DFT results

r2SCAN predicts that Nb2O3Se (P3m1) (+3% biaxial strain in the (0001) plane) has a density of states N(E) averaged over approximately EF ± 0.2 eV of 0.972 states/eV per atom.

PBE gives Bi2MnCa (P4/nmm) a density of states N(E) averaged over approximately EF ± 0.2 eV of 0.320 states/eV per atom and a maximum atom-resolved spin moment of 3.695 μB. As measured, it has an ordered moment of 3.73 μB (for Mn, at 10 K, by neutron diffraction, on a powder).

PBEsol gives Al3CuEr2 (R-3m) (uniaxial strain ε = +1.6% along [0001]) a density of states N(E) averaged over approximately EF ± 0.2 eV of 4.980 states/eV per atom, an electron spin polarization in an energy window around EF of -89.03 % and a maximum atom-resolved spin moment of 2.458 μB.

PBEsol predicts that Cr3Ru3P2 (Pm) has a density of states N(E) averaged over approximately EF ± 0.2 eV of 0.871 states/eV per atom.

PBEsol gives SnIn (Cmme) a density of states N(E) averaged over approximately EF ± 0.2 eV of 0.469 states/eV per atom and a mean Fermi speed of 10.11 10⁵ m/s.

SCAN predicts that BiAuTe2 (P3m1) has a density of states N(E) averaged over approximately EF ± 0.2 eV of 0.278 states/eV per atom and a mean Fermi speed of 4.776 10⁵ m/s.

r2SCAN predicts that TiAl (titanium aluminide) (P-6m2) (+1.6% biaxial strain parallel to (11-20), zero out-of-plane strain) has a density of states N(E) averaged over approximately EF ± 0.2 eV of 1.156 states/eV per atom, a mean Fermi speed of 3.141 10⁵ m/s, an E_strain of 6.064 meV/atom and a mean in-plane stress (negative in compression) of 3.995 GPa.

LDA predicts that Sn4C3Ge (P3m1) (-3.6% biaxial strain parallel to (11-20), zero out-of-plane strain) has a density of states N(E) averaged over approximately EF ± 0.2 eV of 0.135 states/eV per atom, an E_strain of 40.48 meV/atom and a mean in-plane stress (negative in compression) of -11.04 GPa.